DFT results

PBEsol predicts that InPbI<sub>2</sub>Br (space group Cm) has an E<sub>form</sub> of -0.8 eV atom⁻¹.

LDA gives Pd<sub>3</sub>Cu<sub>2</sub>In (space group P-6m2) a calculated E<sub>gap</sub> of 0.0 eV.

In experiments on unstrained TaCo3 (Pm-3m), the volume is 12.36 Å³/atom (diffraction). r2SCAN gives L12 TaCo<sub>3</sub> (+1.6% biaxial strain in the (111) plane) a volume per atom of 12 Å³/atom.

r2SCAN predicts that Li<sub>2</sub>TlGaTe<sub>4</sub> (space group I-4) has a calculated direct gap E<sub>g</sub>,dir of 1.369 eV.